Calculated properties

Zn2HfO4 in Pbam, No. 55 / HSE12 / calculated largest energy gap near the Fermi level: 4.981 eV / calculated electronic gap between occupied and empty levels: 4.981 eV
InClBr2 in P1, No. 1, tellurium substitutional on chlorine (TeCl) (site 2 of 2), 1/8 substitution / B1WC (remark: doubtful) / calculated largest energy gap near the Fermi level: 1.714 eV
Ba2MgUO6 in Fm-3m, No. 225, fluorine substitutional on oxygen (FO), 1/18 substitution / DFT-HSE06 (remark: doubtful) / calculated largest energy gap near the Fermi level: 1.570 eV
InNbO4 (indium niobate) in P2/c, No. 13, silver substitutional on indium (AgIn), Ag doping level: 25% / DFT-HSE06 (remark: doubtful: the cells may differ in a second way, such as a distortion that only some of them made, so their differences needn't come from the stated change) / calculated largest energy gap near the Fermi level: 2.403 eV / calculated electronic gap between occupied and empty levels: 1.613 eV
Cu2HgI4 in P-42m, Br substituting for I, 1 in 16 / DFT-r2SCAN / calculated largest energy gap near the Fermi level: 1.037 eV / calculated electronic gap between occupied and empty levels: 0.558 eV [measured: Cu2HgI4 (I-42m): band gap = 1.96 eV (film, optical measurement)]
3R-silver gallium oxide, gold substitutional on silver (AuAg), 1/7 substitution / DFT-r2SCAN / calculated largest energy gap near the Fermi level: 1.058 eV / calculated electronic gap between occupied and empty levels: 1.058 eV [measured: undoped AgGaO2 (3-layer polytype, R-3m): band gap = 2.5 eV (powder, diffuse reflectance)]
SrTeO4 (strontium tellurate) in I41/a, No. 88, neutral tellurium monovacancy (VTe), cell size N_atoms = 24 / DFT-HSE06 / calculated largest energy gap near the Fermi level: 2.305 eV / calculated electronic gap between occupied and empty levels: 2.305 eV / total magnetic moment per cell: 6 Bohr magnetons
Mg2CdZnTe4 in Amm2 / DFT-HSE06 / calculated largest energy gap near the Fermi level: 2.262 eV / calculated electronic gap between occupied and empty levels: 2.262 eV
BaC2 (barium carbide) in C2/c, No. 15 / DFT-HSE06 / calculated largest energy gap near the Fermi level: 3.268 eV / calculated electronic gap between occupied and empty levels: 3.268 eV
TlCdCl3 (thallium cadmium chloride) in Imma, No. 74, bromine substitutional on chlorine (BrCl) (site 2 of 2), 1/18 substitution / r2SCAN0 / calculated largest energy gap near the Fermi level: 4.468 eV / calculated electronic gap between occupied and empty levels: 4.468 eV
Ca2NI in P63/mmc, No. 194 / r2SCAN+D3(BJ) / calculated largest energy gap near the Fermi level: 2.740 eV / calculated electronic gap between occupied and empty levels: 2.740 eV
Na2NiO2 in Cmc21, No. 36 / r2SCAN+rVV10 / calculated largest energy gap near the Fermi level: 1.463 eV / calculated electronic gap between occupied and empty levels: 1.463 eV